DFT results

BiInO3 [Pna21] | r²SCAN | crystallographic density D<sub>x</sub> 8.73 g/cm3 | ΔE vs. competing phases 29 meV/atom | cohesive energy 4.18 eV per atom
Cu<sub>2</sub>SrO<sub>4</sub> [I4<sub>1</sub>/a] | r²SCAN+rVV10 | crystallographic density D<sub>x</sub> 5.59 g/cm3 | ΔE vs. competing phases -98 meV/atom | cohesive energy 4.60 eV per atom
murdochite-type MnNi<sub>6</sub>O<sub>8</sub> [Fm-3m] | HSE06 | theoretical E<sub>gap</sub> 3.40 eV
TlMgBa<sub>3</sub> [Pmc2<sub>1</sub>], (001)-oriented surface | r²SCAN+rVV10 | surface energy σ 0.50 J m-2
BeCa<sub>2</sub>AsP [Cmc2<sub>1</sub>] | HSE06 | theoretical E<sub>g</sub>^dir 1.31 eV
GaSr<sub>2</sub>O<sub>3</sub>Br [P4/nmm], (001)-oriented surface | r²SCAN | VBM depth below vacuum 6.88 eV
CuC<sub>2</sub>O<sub>2</sub>N<sub>4</sub>H [P2<sub>1</sub>2<sub>1</sub>2<sub>1</sub>] | r²SCAN+rVV10 | bulk elastic modulus 27 GPa
Zr<sub>5</sub>Si<sub>4</sub> [P4<sub>1</sub>2<sub>1</sub>2], (302)-oriented surface | r²SCAN | WF 3.86 eV
Mg2GaPN4 [Pmn21], (110) surface | r²SCAN | surface energy σ 1.48 J m-2
Ni<sub>3</sub>W [I4/mmm], (101)-oriented surface, ISPIN = 1 | r²SCAN | WF 4.93 eV
TiCuSi [Pnma], (210) surface | r²SCAN (remark: on (210), with the saddle 0.08 eV below the gas) | r2SCAN E<sub>act</sub> for surface dissociation of NH<sub>3</sub> (gas-phase initial state) 0.00 eV
MgZrN2 [R-3m] | HSE06 (remark: or more) | minimum same-k energy spacing from the lowest conduction band to the next near the conduction band minimum in HSE06 3 eV
AgRu(SO4)2 [C2/m] | HSE06 | theoretical E<sub>g</sub>^dir 2.39 eV | theoretical band gap with SOC 2.38 eV
BaSe<sub>2</sub>S [P-42<sub>1</sub>m] | HSE06 | theoretical E<sub>g</sub>^dir 2.02 eV | theoretical band gap with SOC 1.86 eV
Na<sub>3</sub>OsO<sub>6</sub>H<sub>2</sub> [P2<sub>1</sub>/m] | r²SCAN | cell volume per atom 11.4 Å^3/atom [observed: volume 11.71 Å³/atom (293 K, diffraction)]
BiNd<sub>3</sub>O<sub>6</sub> [R-3] | r²SCAN | bulk elastic modulus 130 GPa
SrSi<sub>6</sub>N<sub>8</sub> [Imm2] | the study of doping limits (r²SCAN, against HSE06's band edges) | E<sub>C</sub> − E<sub>F</sub> at the n-type doping limit 0.13 eV | VBM-referenced Fermi energy at the hole-doping limit 0.99 eV
ZrPbO<sub>3</sub> [Pbam], (001)-oriented surface | band alignment (HSE06, as a correction to r²SCAN) (remark: from the mean of two faces 0.5 eV apart) | conduction-band discontinuity ΔE<sub>C</sub> with respect to GaAs (HSE06 hybrid functional) 2.47 eV | HSE06 hole injection barrier from GaAs 0.11 eV | lower of the electron and hole barriers from GaAs (HSE06, most stable facet) 0.11 eV
Cu<sub>2</sub>Ni<sub>3</sub>La [P6/mmm] | PBEsol | magnetic moment 0.00 μB/atom
LiSrAgSiS4 [I-4] | r²SCAN | formation energy per atom -1.30 eV per atom
Cd<sub>7</sub>CaO<sub>8</sub> [Fmm2] | HSE06 | theoretical E<sub>gap</sub> 1.38 eV
Ti<sub>4</sub>BN<sub>2</sub> [P-1] | r²SCAN | crystallographic density D<sub>x</sub> 4.91 g/cm3 | ΔE vs. competing phases 58 meV/atom | cohesive energy 6.33 eV per atom | DOS at the Fermi level 0.41 per eV per atom
BiAl2P [I-42d, tetragonal], start: r²SCAN | GW (G0W0@r²SCAN) | theoretical E<sub>gap</sub> 1.67 eV
Ta<sub>16</sub>TlLi<sub>15</sub>O<sub>48</sub> [P-1], (001)-oriented surface | r²SCAN (remark: may be polar) | surface energy σ 0.65 J m-2
ReCeCaH<sub>6</sub> [F-43m] | HSE06 | theoretical E<sub>g</sub>^dir 2.91 eV | crystallographic density D<sub>x</sub> 6.24 g/cm3 | ΔE vs. competing phases -97 meV/atom
Ga<sub>2</sub>Ta<sub>3</sub> [P4/mbm], (221)-oriented surface | r²SCAN | surface energy σ 2.56 J m-2
ordered ZnZr<sub>0.125</sub>Ti<sub>0.875</sub>N<sub>2</sub> [P1] | r²SCANh | theoretical band gap with SOC 3.42 eV | crystallographic density D<sub>x</sub> 5.03 g/cm3 | ΔE vs. competing phases 11 meV/atom
Ga<sub>3</sub>Ag<sub>3</sub>Mg<sub>2</sub> [Pmmm] | r²SCAN | shear modulus μ 22 GPa | E 61 GPa
Sn<sub>2</sub>InBi<sub>3</sub>Se<sub>8</sub> [C2/m], (20-1)-oriented surface | r²SCAN+rVV10 | surface energy σ 0.36 J m-2
BiScS3 [R3c], (11-20) surface | r²SCAN | r²SCAN adsorption energy E<sub>ads</sub> of molecularly adsorbed H<sub>2</sub> -0.19 eV
InPt<sub>4</sub>Gd [F-43m], (100)-oriented surface | r²SCAN | WF 3.63 eV
Cd<sub>2</sub>PbO<sub>4</sub> [Pbam] | r²SCAN | crystallographic density D<sub>x</sub> 8.77 g/cm3 | ΔE vs. competing phases -13 meV/atom | cohesive energy 3.48 eV per atom